Simulation summary

Crystal & Space group & Case & Method & Remark & Result & experimental value \\
\hline
tetragonal Sr2HfSe4 & I4/mmm & - & PBEsol & - & enthalpy of formation -1.6 eV atom⁻¹ & - \\
SrRuFeO6 & P-31c & - & HSE06 & - & maximum spin magnetic moment on a single atom 2.723 μB & - \\
CoRu3Ni3 & Imm2 & - & r2SCAN & - & density of states within about 0.2 eV of the Fermi energy 1.157 states/eV per atom; electron spin polarization in an energy window around EF -18.22 %; maximum spin magnetic moment on a single atom 1.930 μB & - \\
trigonal PdAuSn2 & P-3m1 & at 2 gigapascals & PBEsol & - & V/N 21 Å³ per atom & - \\
hexagonal MnMoP2 & P6_3/mmc & - & PBEsol & - & V/N 13 Å³ per atom & - \\
orthorhombic Pd2Ni & Pnma & without spin polarization & PBEsol & - & V/N 13 Å³ per atom & - \\
orthorhombic LiCaCl3 & Cmc2_1 & applied [001]–[010] shear of +2.25% & LDA & - & strain energy per atom 0.455 meV per atom; shear stress 0.313 GPa & - \\
NbSeSH & R3m & -4.5% uniaxial strain along [11-20] & r2SCAN+D3(BJ) & - & V/N 15 Å³ per atom & - \\
trigonal Mg2BeCd3Te6 & P3m1 & -1% equibiaxial strain in (0001) & PET-MAD-S 1.6 (machine-learned potential) & - & strain energy per atom 1.417 meV per atom; mean in-plane stress σ∥ (positive = tensile) -0.703 GPa & - \\
monoclinic AsSeCl & P2_1/m & - & rev-vdW-DF2 & - & optical extinction coefficient at a wavelength of 193 nm 1.687 & - \\
tetragonal V3Nb2Al & P4/mmm & - & r2SCAN & - & density of states within about 0.2 eV of the Fermi energy 0.935 states/eV per atom; polycrystalline shear modulus in the Voigt-Reuss-Hill approximation 43.58 GPa; Young's modulus (Voigt–Reuss–Hill average) 120.3 GPa; elastic stiffness coefficient c11 250.6 GPa; elastic stiffness coefficient c12 137.0 GPa; elastic stiffness coefficient c13 112.8 GPa & - \\
rhombohedral ordered Hg0.5Mg0.5Te & R3m & - & PET-OMat-S (machine-learned potential) & without LO-TO splitting & highest optical phonon frequency at Γ 235 cm⁻¹ & - \\
Heusler MnCo2Ge & - & -3% equibiaxial strain in (001) & MS-PBEl & - & density of states within about 0.2 eV of the Fermi energy 0.320 states/eV per atom; mean Fermi speed 4.996 10⁵ m/s; electron spin polarization in an energy window around EF 98.40 %; maximum spin magnetic moment on a single atom 3.093 μB; strain energy per atom 20.18 meV per atom; mean in-plane stress σ∥ (positive = tensile) -8.890 GPa & unstrained MnCo2Ge (Fm-3m): ordered moment 3.25 μB (for Mn, XMCD) \\
TaNiSi2 & Cmcm & on the lattice of ZrNiSi2 & r2SCAN & - & bulk elastic modulus 123 GPa & - \\
trigonal CaSiSeO6 & P312 & - & HSE06 & - & V/N 11 Å³ per atom & - \\
trigonal Pb4Mg2Se5Te & P-3m1 & +2.4% equibiaxial strain in (11-20) & PBEsol & - & V/N 27 Å³ per atom & - \\
rhombohedral In3ScO6 & R-3 & applied [11-20]–[0001] shear of +1.8% & r2SCAN & - & strain energy per atom 0.921 meV per atom; shear stress 1.220 GPa & - \\
CaC2 & I4/mmm & -1.2% biaxial strain in the (110) plane & PBEsol & - & total (electronic + ionic) dielectric constant 10 & - \\
RhBiSe & P213 & at 6 GPa & HSE06 & - & computed lowest direct bandgap 1.106 eV; optical transition energy (median) 3.030 eV & - \\
tetragonal ZrFeC2 & P4/nmm & - & PET-OMat-S (machine-learned potential) & - & bulk elastic modulus 238 GPa & - \\
Ga2Al2PAs3 & P3m1 & - & PBEsol+D3(BJ) & - & electron effective mass 0.32 mₑ & - \\
hexagonal CsRbNaAs & P6_3mc & at 1 gigapascals & PBEsol & doubtful: two programs disagree under PBEsol & hole effective mass mh* harmonically averaged over directions 2.983 mₑ & - \\
monoclinic Li4Ba2SrCaBi4 & C2/m & - & PBEsol & - & enthalpy of formation -0.9 eV atom⁻¹ & - \\
rhombohedral Ru3Co2Si5 & R-3m & - & PBEsol & - & density of states within about 0.2 eV of the Fermi energy 0.515 states/eV per atom; electron spin polarization in an energy window around EF 41.55 %; maximum spin magnetic moment on a single atom 0.602 μB & - \\